Simulation summary

According to DFT (PBE), Ag3CuIn8 (C222) ((001)-plane biaxial strain: -4.5%) has a volume of 21.3 Å³/atom.

At the PET-OMat-S (machine-learned potential) level, PbRuP2 (R3m) (at 6 GPa) shows a volume of 21.5 Å³/atom.

At the DFT-LDA level, wurtzite CdSe (P63mc) shows a volume of 27.3 Å³/atom. Experiment gives CdSe (P63mc) a volume of 28.05 Å³/atom (diffraction).

At the r2SCAN meta-GGA level, Ge5STe4 (Cm) shows a volume of 26.6 Å³/atom.

At the SevenNet-l3i5 (machine-learned potential) level, MgZnCl4 (Cmmm) shows a volume of 22.3 Å³/atom.

According to DFT (PBEsol), Ag3Pd3Sn2 (P-6m2) has a volume of 16.8 Å³/atom.

According to DFT (PBE), β-cesium lead triiodide ((001)-plane biaxial strain: -2%) has a volume of 49.3 Å³/atom. Measurements on unstrained CsPbI3 (Pnma) find a volume of 47.46 Å³/atom (295 K, diffraction).

At the DFT (PBE) level, Y2FeIn (P63cm) shows a volume of 23.1 Å³/atom.

At the DFT (PBEsol) level, CsCl-type ScRu (ε_[110] = -3%, uniaxial) shows a volume of 15.8 Å³/atom. When unstrained ScRu (Pm-3m) is measured, the volume is 16.43 Å³/atom (diffraction).

At the DFT-LDA level, PbSbAsO6 (P-31c) (-2.4% biaxial strain in the (0001) plane) shows a volume of 13.0 Å³/atom.

At the MACE-MPA-0+D3(BJ) (machine-learned potential) level, ordered Mg0.375Zn0.625S (Pm) shows a volume of 20.9 Å³/atom.

At the DFT (PBE) level, MoPAs (Cm) shows a volume of 16.1 Å³/atom.

At the DFT (PBE) level, SrC2N2S2 (C2/c) shows a volume of 19.9 Å³/atom. Experimentally, SrC2N2S2 (C2/c) has a volume of 19.12 Å³/atom (diffraction).

According to DFT-LDA, Hf4Co7Ge6 (Im-3m) has a volume of 13.3 Å³/atom.

At the PET-OMAD-S+D3(BJ) (machine-learned potential) level, LaLuAl2O6 (P4/mmm) (at 2 GPa) shows a volume of 10.1 Å³/atom.

At the r2SCAN meta-GGA level, Cs4Ge3S3 (Fmm2) (at 1.5 GPa) shows a volume of 34.2 Å³/atom.

At the rigid-ion Morse (force field) level, GeSi2O6 (C2) ((010)-plane biaxial strain: +1.2%) shows a volume of 14.1 Å³/atom.

At the DFT (PBEsol) level, ordered Sc0.75In0.25N (R-3m) (ε_[0001] = -3%, uniaxial) shows a volume of 11.3 Å³/atom.

According to r2SCAN meta-GGA, rock-salt yttrium monoselenide (at 4 GPa) has a volume of 22.9 Å³/atom. As measured, YSe (Fm-3m) at ambient pressure has a volume of 23.19 Å³/atom (diffraction).

At the MACE-MPA-0 (machine-learned potential) level, Ti8Mo4CN3 (P-3m1) (at 16 GPa) shows a volume of 12.3 Å³/atom.

At the CHGNet 0.3.0 (machine-learned potential) level, half-Heusler LuAuSn shows a volume of 24.5 Å³/atom. Experiment gives LuAuSn (F-43m) a volume of 23.58 Å³/atom (diffraction).

At the DFT (PBE) level, SnSi6C7 (I-4m2) ((001)-plane biaxial strain: +1%) shows a volume of 11.4 Å³/atom.

At the DFT (PBEsol) level, La2FeVS6 (Fm-3m) shows a volume of 18.7 Å³/atom.

According to r2SCAN meta-GGA, ordered Si0.5Ge0.25Sn0.25 (P3m1) ((0001)-plane biaxial strain: -3%) has a volume of 23.1 Å³/atom.